DFT results

When a neutral aluminum vacancy (next to 4 N) in Ga3Al3N5P (No. 8) (cell size N_atoms = 36) is calculated with GGA-PBEsol, the electronic density of states near the Fermi level (within about 0.4 eV) is 0.161 states/eV per atom.
We ran GFN1-xTB (tight binding) on S substituting for Ge in diamond-cubic Ge (Fd-3m) (1 in 54) and found that its electronic density of states near the Fermi level (within about 0.4 eV) is 0.113 states/eV per atom.
When an antimony-for-germanium substitution (site 1 of 5) in ordered Sn0.5Si3Ge2.5C (No. 1) (1 in every 10 substituted) is calculated with r2SCAN+SOC, the electronic density of states near the Fermi level (within about 0.4 eV) is 0.126 states/eV per atom.
We ran r2SCAN meta-GGA on Ca3Ag8Ga (Cm) and found that its electronic density of states near the Fermi level (within about 0.4 eV) is 0.412 states/eV per atom.
When LaV6Sn6 (No. 191) is calculated with HSE06 hybrid DFT, the electronic density of states near the Fermi level (within about 0.4 eV) is 0.384 states/eV per atom.
We ran WC on neutral interstitial carbon in ordered Ge0.5Si3.5C (No. 160) (cell size N_atoms = 30) and found that its electronic density of states near the Fermi level (within about 0.4 eV) is 0.135 states/eV per atom.
When a neutral Hf vacancy in HfNbMn2 (Fm-3m) (32-atom cell) is calculated with BEEF-vdW, the electronic density of states near the Fermi level (within about 0.4 eV) is 0.915 states/eV per atom, the electron spin polarization in an energy window around EF is -40.05 %, the total spin magnetic moment of the cell is 8.578 μ_B and the max. atomic spin moment ms is 0.937 μ_B.
We ran DFT-LDA on Se substituting for P (site 3 of 3) in In6N2P3Sb (Pm) (1 in 6) and found that its electronic density of states near the Fermi level (within about 0.4 eV) is 0.157 states/eV per atom.
We ran vdW-DF on LaYAu8Ag4 (No. 123) and found that its electronic density of states near the Fermi level (within about 0.4 eV) is 0.459 states/eV per atom.
When Bi substituting for Ag (3-fold site) in Ag5Pb2O6 (P-31m) (1 in 10) is calculated with DFT-LDA, the electronic density of states near the Fermi level (within about 0.4 eV) is 0.247 states/eV per atom.
We ran r2SCAN+SOC on an antimony-for-niobium substitution (site 3 of 4) in Ta3Nb4CN6 (No. 107) (with 25% antimony) and found that its electronic density of states near the Fermi level (within about 0.4 eV) is 0.425 states/eV per atom.
When Rh is calculated with HSE06 hybrid DFT, the electronic density of states near the Fermi level (within about 0.4 eV) is 0.955 states/eV per atom.
We ran optB88-vdW on V2Fe3Pt3 (No. 21) (remark: doubtful) and found that its electronic density of states near the Fermi level (within about 0.4 eV) is 0.809 states/eV per atom, its electron spin polarization in an energy window around EF is -40.78 % and its max. atomic spin moment ms is 2.327 μ_B.
When Ti4ZnInO2 (No. 187) is calculated with GGA-PBEsol, the electronic density of states near the Fermi level (within about 0.4 eV) is 0.648 states/eV per atom.
We ran HSE06 hybrid DFT on a bismuth-for-tin substitution in La6Sn2NO (No. 225) (1 in every 8 substituted) and found that its electronic density of states near the Fermi level (within about 0.4 eV) is 0.615 states/eV per atom.
We ran HSE06 hybrid DFT on VTa2NbC4 (R3m) and found that its electronic density of states near the Fermi level (within about 0.4 eV) is 0.319 states/eV per atom.
We ran GGA-PBEsol on Si3CSn2 (No. 8) and found that its electronic density of states near the Fermi level (within about 0.4 eV) is 0.114 states/eV per atom.
We ran r2SCAN meta-GGA on Fe substituting for V (next to 2 Al, 6 Cr and 6 V) in V6Cr5Al (Immm) (16.7% Fe) and found that its electronic density of states near the Fermi level (within about 0.4 eV) is 0.780 states/eV per atom.
When 1T-VSe2 is calculated with rev-vdW-DF2, the electronic density of states near the Fermi level (within about 0.4 eV) is 0.652 states/eV per atom, the electron spin polarization in an energy window around EF is 6.50 % and the max. atomic spin moment ms is 0.571 μ_B.
When VNi7 (No. 38) is calculated with WC, the electronic density of states near the Fermi level (within about 0.4 eV) is 1.589 states/eV per atom.
We ran rVV10 on a rhodium-for-selenium substitution (site 1 of 3) in HfSe3 (No. 11) (1 in every 24 substituted) and found that its electronic density of states near the Fermi level (within about 0.4 eV) is 0.315 states/eV per atom.
We ran GGA-PBEsol on a neutral Ni vacancy in YNi3AlB (P6/mmm) (36-atom cell) and found that its electronic density of states near the Fermi level (within about 0.4 eV) is 0.578 states/eV per atom.
When Ti10ON (No. 2) is calculated with r2SCAN+rVV10, the electronic density of states near the Fermi level (within about 0.4 eV) is 0.759 states/eV per atom and the excess enthalpy over a mechanical mixture of C2/c Ti5O and C2/c Ti5N is -2.931 meV/atom.
When WCo7Rh (No. 44) is calculated with r2SCAN+rVV10, the electronic density of states near the Fermi level (within about 0.4 eV) is 0.978 states/eV per atom, the electron spin polarization in an energy window around EF is -51.21 % and the max. atomic spin moment ms is 1.778 μ_B.
When alpha-Fe is calculated with GGA-PBEsol, the electronic density of states near the Fermi level (within about 0.4 eV) is 0.932 states/eV per atom, the electron spin polarization in an energy window around EF is 34.94 % and the max. atomic spin moment ms is 2.089 μ_B. In experiments on Fe (Im-3m), the ordered moment is 2.2 μB (for Fe, neutron scattering).
We ran DFT-LDA on a cadmium-for-aluminum substitution in RuCuAl2 (No. 225) (1 in every 16 substituted) and found that its electronic density of states near the Fermi level (within about 0.4 eV) is 0.413 states/eV per atom.
When a niobium-for-indium substitution (site 1 of 2) in In3Te4 (No. 166) (1 in every 12 substituted) is calculated with r2SCAN+rVV10, the electronic density of states near the Fermi level (within about 0.4 eV) is 0.418 states/eV per atom.
We ran HSE06 hybrid DFT on a titanium-for-niobium substitution in NbW3 (No. 131) (1 in every 8 substituted) and found that its electronic density of states near the Fermi level (within about 0.4 eV) is 0.543 states/eV per atom.
When a neutral tungsten-on-niobium antisite defect in ZrNbW2N4 (No. 187) (cell size N_atoms = 32) is calculated with HSE06 hybrid DFT, the electronic density of states near the Fermi level (within about 0.4 eV) is 0.231 states/eV per atom.
When a cadmium-for-tungsten substitution in orthorhombic WP (1 in every 16 substituted) is calculated with r2SCAN meta-GGA, the electronic density of states near the Fermi level (within about 0.4 eV) is 0.438 states/eV per atom.
We ran HSEsol on TiIrSi (No. 62) and found that its electronic density of states near the Fermi level (within about 0.4 eV) is 0.488 states/eV per atom.
We ran GGA-PBEsol on a neutral O interstitial in Y6In2CO (Fm-3m) (30-atom cell) and found that its electronic density of states near the Fermi level (within about 0.4 eV) is 0.427 states/eV per atom.